Simulation summary

Within r²SCAN+U, Fe₃O₅ [C2/c] is found to have a net magnetization of 0.5 μB per atom.

Within r²SCAN+U, Cs₂CuCrF₆ [Fm-3m] is found to have an average volume per atom of 16 Å3/atom.

Ba₂SeBr₃ [P-1] was studied in rev-vdW-DF2, where its average volume per atom equals 34 Å3/atom.

In experiments on LuOBr (P4/nmm), the volume is 19.73 Å³/atom (293 K, diffraction). Within r²SCAN, lutetium oxybromide [P4/nmm] is found to have an average volume per atom of 20 Å3/atom.

BaFeN₂ [Cmce] was studied in r²SCAN, where its net magnetization equals 0.0 μB per atom.

Within r²SCAN+rVV10, tin(II) phosphite [Cc] is found to have a calculated energy gap of a single layer in vacuum of 4.49 eV.

RaBa2Ac2Sb2Se3 [R3m] was studied in r²SCAN+rVV10, where its crystallographic density D_x equals 6.26 g cm⁻³ and its atomisation energy per atom equals 4.71 eV per atom.

Within r²SCAN, sodium trithiocarbonate [C2/c] is found to have a formation energy from the elements of -0.5 eV per atom.

Li₇Ir₃Ga₂ [P-3m1] was studied in r²SCAN, where its crystallographic density D_x equals 8.04 g cm⁻³, its atomisation energy per atom equals 3.47 eV per atom and its density of states at the Fermi energy equals 0.22 per eV per atom.

Within r²SCAN, Cs₂LiAlF₆ [R-3m] is found to have an average volume per atom of 16 Å3/atom.

As measured, MnNbO4 (rutile, P42/mnm) has a density of 5.02 g/cm³ (293 K, pycnometry). Within PBE, MnNbO₄ [I4₁md] is found to have a crystallographic density D_x of 5.17 g cm⁻³, a decomposition energy (negative if stable) of 27 meV/atom and an atomisation energy per atom of 6.11 eV per atom.

MnTcO₄ [Pnc2] was studied in r²SCAN, where its crystallographic density D_x equals 6.03 g cm⁻³, its decomposition energy (negative if stable) equals 26 meV/atom and its atomisation energy per atom equals 5.29 eV per atom.